First-principles data

## Pt3Ta2Se8 in Pbam, (001)-plane biaxial strain: -3%, cell clamped out of plane
GGA-PBEsol results
avg. NN distance r_NN: 2.467 Å
shortest Pt–X distance (X in the first shell): 2.407 Å
largest Pt–ligand distance in the first coordination shell: 2.868 Å

## PtCoAl2 in Fm-3m
SevenNet-0 (machine-learned potential) results
softest optical mode frequency at q = 0 (negative if unstable): 65.42 1/cm

## BaSnGe3O9 in P-6c2, pressurized to 16 GPa
SCAN results
conduction-band effective mass: 0.41 m0

## CdBr2, freestanding sheet
SevenNet-l3i5 (machine-learned potential) results
enthalpy of formation: -0.97 eV atom⁻¹

## Bi3SbSeTe5 in Pm, -2.4% [100] uniaxial strain
PBE+D3(BJ) results
calculated band-gap energy: 0.25 eV

## CdZnSe2 in P-4m2
AM05 results
enthalpy of formation: -0.57 eV atom⁻¹

## In5Al2PAs6 in Imm2, -0.5% biaxial strain in the (001) plane
GGA-PBEsol results
a-axis lattice constant: 4.182 Å
cell parameter along the b axis: 4.183 Å
length of lattice vector c: 41.75 Å
theoretical density: 5.041 g/cm³
avg. NN distance r_NN: 2.554 Å
shortest P–X distance (X in the first shell): 2.552 Å

## Hf9Re3MnP in P63/mmc
GGA-PBE results
enthalpy of formation: -0.43 eV atom⁻¹

## Pb2BiTaO6 in Pmm2
GGA-PBE results
remark: doubtful: it includes the strain energy of another functional's geometry
enthalpy of formation: -1.62 eV atom⁻¹

## GeSe, freestanding sheet, uniaxial strain of +1.6% in the sheet plane, transverse to the shortest primitive vector
GGA-PBE results
remark: doubtful
hole effective mass m_h* harmonically averaged over directions: 1.700 m0

## TaNbO5 in Cm
GGA-PBE results
enthalpy of formation: -2.77 eV atom⁻¹

## MoSn2 in I4/mmm
GGA-PBEsol results
remark: without LO-TO splitting
maximum zone-center phonon frequency (no LO-TO splitting): 217 1/cm

## TaW2MoS8 in P-6m2
GGA-PBE results
DOS within ~0.4 eV of E_F: 0.172 states/eV per atom

## wurtzite GaP in P63mc
GFN1-xTB (tight binding) results
volume: 22.5 Å³ per atom
measured: GaP (F-43m): volume = 20.24 Å³/atom (diffraction)

## Rb2PtSi2 in P-3m1
WC results
volume: 39.9 Å³ per atom

## GeSiO4 in Cmmm, (001)-plane biaxial strain: +1.6%, cell clamped out of plane
GGA-PBE results
avg. NN distance r_NN: 1.840 Å
shortest Ge–X distance (X in the first shell): 1.879 Å
largest Ge–ligand distance in the first coordination shell: 1.999 Å